crystal	symmetry	system	method	remark	result	observed
CuPdSn8	C222	-	PET-OMat-S (machine-learned potential)	-	bulk modulus 46 GPa	-
Nb6GaGe	Pm-3	-	r2SCAN+rVV10	doubtful: it includes the strain energy of another functional's geometry	formation energy -0.30 eV/atom	-
WMo2S6	Cm	sheet, 1 layer	r2SCAN+D3(BJ)	-	formation energy -0.97 eV/atom	-
V2CrTa3C6	P-6	-	DFT (LDA)	-	theoretical band gap 0.00 eV	-
CoNiB	Fmmm	(1 1 0) surface plane, 3.6-Å-thick slab	DFT-PBEsol	-	net magnetic moment 0.42 μB/atom	-
Al3AsSb2	Imm2	(010) surface, 6.3 Å film	DFT (LDA)	-	surface energy 0.77 J/m2	-
Mo2Se3Te	P3m1	-	DFT (LDA)	-	theoretical widest gap near the Fermi level 0.637 eV; theoretical gap between filled and empty levels 0.637 eV	Mo2Se3Te (alloy, P63/mmc): optical gap = 1.42 eV (1 layer, photoluminescence peak)
PtPd	-	slab cut parallel to the (100) plane, ~9 Å slab cut parallel to {111} of the cubic parent structure, with Au occupying the outermost Pd sites	DFT-PBE	-	density of states within about 0.2 eV of the Fermi level 1.562 states/eV per atom	-
Pb3Ge2Si	P3m1	neutral Ge_Pb (next to 1 Ge and 3 Si), 24-atom supercell	DFT-PBE	-	mean outward shift of the defect site's first shell of neighbours -0.189 Å; largest shift of a host atom 0.222 Å	-
MgCo2	P6_3/mmc	Ni_Co (site 2 of 2), substitution level 1/24	DFT-PBEsol	-	lattice constant a 4.745 Å; lattice constant c 7.759 Å; mean distance from the doped site to its 6 nearest neighbours 2.408 Å; change in volume per atom 0.018 %	-
Sn2S3Se	P3m1	As_Se, substitution level 1/4	PBE+D3(BJ)	-	substitution energy 1.55 eV	-
MgCuSn	F-43m	neutral B_i, relative to the pure elements, supercell of 24 atoms	PET-OMat-S (machine-learned potential)	-	formation energy 2.75 eV	-